First-principles data

zinc-blende aluminium phosphide by PBE => cell volume per atom 20.9 Å³/atom
Nb2S2TeSe, free-standing 2D crystal by HSEsol (remark: doubtful: this k-mesh is coarse for a metal) => electron work function 5.82 eV
Ge2Sb2Te5 (GST-225) in Cm, (010) surface plane, 12.0 Å thin film by PBEsol => electron affinity χ 4.21 eV
In4PAs3 in Pm by r²SCAN => hole effective mass (harmonic mean over directions) 0.076 mₑ, Voigt–Reuss–Hill shear modulus 29.76 GPa, E_VRH 76.62 GPa, Poisson's ratio (Hill) 0.288, estimated Vickers hardness (empirical correlation) 4.493 GPa, longitudinal sound velocity vl (polycrystalline) 4.321 km/s
CuAu-ordered GaAlN2 by PET-MAD-S 1.6 (machine-learned potential) => energy relative to the composition-weighted average of GaN and AlN in their F-43m forms -2.514 meV atom⁻¹
InTe (indium monotelluride) in R3m by HSE06@PBE => theoretical band gap 0.67 eV; vs experimental value: InTe (I4/mcm): band gap 0.22 eV (polycrystal, optical absorption)
GaInSe2 in P63mc by PBE+D3(BJ) => theoretical direct band gap 0.428 eV
(001)-oriented monoclinic cobalt diarsenide surface, 8.0 Å thin film by PBEsol => mean NN distance 2.260 Å, slab thickness between the outermost nuclei 5.929 Å, shortest interatomic distance 2.243 Å
SiCO4 in P1 by PBEsol => cell length a 4.418 Å, b-axis length 6.116 Å, lattice parameter c 6.178 Å
Ti3LiS6 in P-3m1, neutral sulfur vacancy (V_{S}) (site 3 of 3), 40 atoms/cell by r²SCAN => average DOS within approximately ±0.4 eV of the Fermi level 0.429 states/eV per atom
L11 CuPt by MACE-MPA-0 (machine-learned potential) => cell volume per atom 14.0 Å³/atom
(111)-oriented antifluorite magnesium germanide surface in Fm-3m, 14.8 Å thin film by LDA (remark: doubtful: it includes the strain energy of another functional's geometry) => surface formation energy 0.67 J m-2